Simulation summary

Si2GeSn (P3m1), -0.75% uniaxial strain along [1-100] by PET-OMAD-S (machine-learned potential) => ΔE vs. the undeformed cell 0.332 meV atom⁻¹, uniaxial tensile stress (negative in compression) -0.632 GPa
sodium tetrahydroxyborate (P2₁/c, no. 14) by PBE+D3(BJ) => lattice parameter a 6.140 angstrom, b-axis lattice constant 10.25 angstrom, lattice parameter c 5.903 angstrom, ρ 1.975 g cm⁻³, mean nearest-neighbor separation 1.169 angstrom, angle β between the conventional lattice vectors a and c 112.8 deg [measured: a = 6.143 Å (X-ray diffraction, on the paper's own axes); NaH4BO4 (triclinic, P-1): density 1.91 g/cm³]
TaAl₅ (R3̄c, no. 167), +1.5% uniaxial strain along [0001] by PBEsol => V/N 16.1 A^3/atom
Mn₆IrGe₄ (R3̄m, no. 166) by PBE => lattice parameter a 5.158 angstrom, lattice parameter c 19.60 angstrom